{"formula": "Ag2O3", "sg": "Fdd2", "xc": "DFT-HSE06", "energy of formation [eV/atom]": 0.28, "experiment": "formation enthalpy 33.9 kJ/mol (298 K)"}
{"formula": "YTe3", "sg": "Cmcm", "case": "(010) surface", "xc": "r2SCAN+rVV10", "surface energy [J/m2]": 0.19}
{"formula": "Zr3InN2", "sg": "P63/mmc", "case": "(0001)-oriented surface", "xc": "DFT-r2SCAN", "remark": "on the Zr side of (0001), next to Zr", "energy of H2's fragments side by side in r2SCAN [eV]": -2.71}
{"formula": "CoSbTe", "sg": "P213", "case": "(100) surface", "xc": "r2SCAN+rVV10", "semilocal electron affinity [eV]": 4.55, "semilocal ionisation energy [eV]": 5.04}
{"formula": "cuprite (red copper oxide)", "xc": "DFT-r2SCAN", "calculated least direct gap [eV]": 0.77, "experiment": "band gap 2.0 eV (0 K)"}
{"formula": "ordered CdTe0.8Se0.2", "sg": "Imm2", "case": "(010)-oriented surface", "xc": "r2SCAN+rVV10", "surface energy [J/m2]": 0.37}
{"formula": "BaLa2BeO5", "sg": "P21/c", "xc": "DFT-r2SCAN", "volume [Å³/atom]": 14.1, "experiment": "volume 14.01 Å³/atom (diffraction)"}
{"formula": "inverse spinel nickel gallium oxide", "sg": "Imma", "xc": "r2SCAN+U", "energy of formation [eV/atom]": -1.95}
{"formula": "SrCa6O(PO4)4", "sg": "R-3m", "xc": "DFT-r2SCAN", "density [g/cm³]": 3.36, "energy above competing phases [meV/atom]": -4, "cohesive energy [eV/atom]": 5.86}
{"formula": "Pt12Tb2Si7", "sg": "P-3", "xc": "DFT-r2SCAN", "bulk modulus [GPa]": 199}
{"formula": "CsCl-type SrTe", "sg": "Pm-3m", "case": "Br on Te's site", "xc": "a hydrogen-like model (on r2SCAN+rVV10's band mass)", "remark": "a hydrogen-like estimate", "defect's deepest level by HSE06, from the nearer band edge [eV]": 0.01, "Br's donor level below the conduction-band bottom, by HSE06 [eV]": 0.01}
{"formula": "Ta36PbBa5O96", "sg": "C2", "xc": "DFT-r2SCAN", "density [g/cm³]": 8.21, "energy above competing phases [meV/atom]": 7, "cohesive energy [eV/atom]": 7.27}
{"formula": "ZrY4N5", "sg": "I4/m", "case": "(001)-oriented surface", "xc": "DFT-r2SCAN", "adsorption energy of whole NH3 in r2SCAN [eV]": -0.67}
{"formula": "BaSrZrNbO6", "sg": "P4mm", "xc": "DFT-r2SCAN", "calculated band gap [eV]": 0.00}
{"formula": "NbTaC", "sg": "P3m1", "xc": "DFT-r2SCAN", "bulk modulus [GPa]": 252}
{"formula": "SnLa2Se5", "sg": "Pbam", "xc": "r2SCAN+rVV10", "shear modulus [GPa]": 33, "Young's modulus [GPa]": 86}
{"formula": "Fe3Si2", "sg": "R-3m", "case": "(0001)-oriented surface", "xc": "DFT-r2SCAN", "surface energy [J/m2]": 1.93}
{"formula": "Au3Sb", "sg": "Pmmn", "case": "(011)-oriented surface", "xc": "DFT-r2SCAN", "surface energy [J/m2]": 0.46}
{"formula": "ordered Cd0.2Zn0.8O", "sg": "Cmc21", "xc": "HSE06+D3", "volume [Å³/atom]": 12.4}
{"formula": "Ca16RuSi7O32", "sg": "P1", "xc": "DFT-r2SCAN", "bulk modulus [GPa]": 108}
{"formula": "Sc9Te2", "sg": "Cmc21", "xc": "r2SCAN+rVV10", "density [g/cm³]": 4.20, "energy above competing phases [meV/atom]": 0, "cohesive energy [eV/atom]": 4.42, "states at Fermi level [per eV per atom]": 0.68}
{"formula": "half-Heusler LiInSn", "sg": "F-43m", "case": "no spin", "xc": "r2SCAN+rVV10", "energy of formation [eV/atom]": -0.30}
{"formula": "In5As3S3", "sg": "Pmm2", "case": "neutral vacant In site (VIn), under indium-rich conditions", "xc": "r2SCAN+rVV10", "defect formation energy [eV]": 3.39}
{"formula": "TlLa4Te3", "sg": "I4/mmm", "xc": "r2SCAN+rVV10", "energy of formation [eV/atom]": -1.55}
{"formula": "perovskite erbium orthochromite", "xc": "DFT-r2SCAN", "remark": "4f moments left out", "largest atomic moment [μB]": 2.33, "magnetisation [T]": 0.00, "lead of parallel spins over the best other order [meV per magnetic atom]": -30, "experiment": "ordered moment 5.2 μB (orthorhombic perovskite, for Er, neutron diffraction)"}
{"formula": "RhSr4O6", "sg": "R-3c", "xc": "DFT-r2SCAN", "elongation of the equilibrium shape": 1.47, "flatness of the equilibrium shape": 1, "share of the equilibrium shape on its main form of face [%]": 48, "mean surface energy of the equilibrium shape [J/m²]": 1.04, "formation energy of a 5 nm particle [eV per atom]": -2.389, "sphericity of the equilibrium shape": 0.93}
{"formula": "CaMnO3 (calcium manganese oxide)", "sg": "Pnma", "xc": "DFT-r2SCAN", "energy of formation [eV/atom]": -2.62, "experiment": "formation enthalpy -1238 kJ/mol, or -2.566 eV/atom (powder)"}
{"formula": "MnNiAg2O4", "sg": "P2/m", "case": "start: HSE06", "xc": "spin-polarised G0W0@HSE06 (with r2SCAN+U's spin-orbit coupling added)", "band gap by G0W0 from HSE06 with spin-orbit coupling [eV]": 1.83, "splitting of the conduction edge between the spins by G0W0 from HSE06 with spin-orbit coupling [eV]": 0.00, "margin from the conduction edge up to the lowest empty d level by G0W0 from HSE06 with spin-orbit coupling [eV]": 0.00}
{"formula": "Pd3Ca2", "sg": "Immm", "xc": "DFT-r2SCAN", "energy of formation [eV/atom]": -0.69}
{"formula": "Pd2Se", "sg": "Pnma", "xc": "DFT-r2SCAN", "density [g/cm³]": 9.70, "energy above competing phases [meV/atom]": 103, "cohesive energy [eV/atom]": 3.75, "states at Fermi level [per eV per atom]": 0.56}
{"formula": "NaCl (common salt)", "sg": "P63/mmc", "xc": "DFT-r2SCAN", "net moment [μB/atom]": 0.00}
{"formula": "Mo3AlSc17O36", "sg": "P1", "xc": "r2SCANh", "net moment [μB/atom]": 0.00}